{"formula": "Ba2YAuO6", "sg": "Fm-3m", "xc": "r2SCAN", "calculated electronic band gap [eV]": 2.14}
{"formula": "MnLaOSe2", "sg": "#12", "xc": "r2SCAN", "calculated electronic band gap [eV]": 0.00}
{"formula": "La3Si6N11", "sg": "P4bm", "xc": "r2SCAN", "calculated electronic band gap [eV]": 3.45}
{"formula": "CsSn", "sg": "P-43n", "xc": "r2SCAN", "calculated electronic band gap [eV]": 1.47}
{"formula": "MgAlF5·2H2O", "sg": "#74", "xc": "r2SCAN", "calculated electronic band gap [eV]": 6.89}
{"formula": "Al2La6SiS14", "sg": "#143", "xc": "r2SCAN", "calculated electronic band gap [eV]": 2.40}
{"formula": "Sn2KBr5", "sg": "#140", "xc": "r2SCAN+rVV10", "calculated electronic band gap [eV]": 2.50}
{"formula": "perovskite thulium chromite", "xc": "r2SCAN+U", "remark": "4f levels left out", "calculated electronic band gap [eV]": 3.03, "lab value": "optical gap 3.29 eV (from a Tauc plot for a direct gap, at an unstated temperature, by diffuse reflectance, on a powder)"}
{"formula": "layered antiperovskite Li7O2Br3", "sg": "I4/mmm", "xc": "r2SCAN", "calculated electronic band gap [eV]": 5.28}
{"formula": "Ba3HfF10", "sg": "Cmcm", "xc": "r2SCAN", "calculated electronic band gap [eV]": 7.41}
{"formula": "K3NaP2O6F2", "sg": "P-3m1", "xc": "r2SCAN", "calculated electronic band gap [eV]": 5.44}
{"formula": "FeLaTeO6", "sg": "#163", "xc": "r2SCAN+U", "calculated electronic band gap [eV]": 2.73}
{"formula": "heazlewoodite (trinickel disulphide)", "xc": "r2SCAN", "calculated electronic band gap [eV]": 0.00, "lab value": "band gap 0 eV (a metal, no gap)"}
{"formula": "sarcopside-type cobaltous phosphate", "sg": "#14", "xc": "r2SCAN+U", "calculated electronic band gap [eV]": 3.35}
{"formula": "Ca4SbPO", "sg": "#107", "xc": "r2SCAN", "calculated electronic band gap [eV]": 1.52}
{"formula": "CuAg2F6", "sg": "#14", "xc": "r2SCAN", "calculated electronic band gap [eV]": 0.05}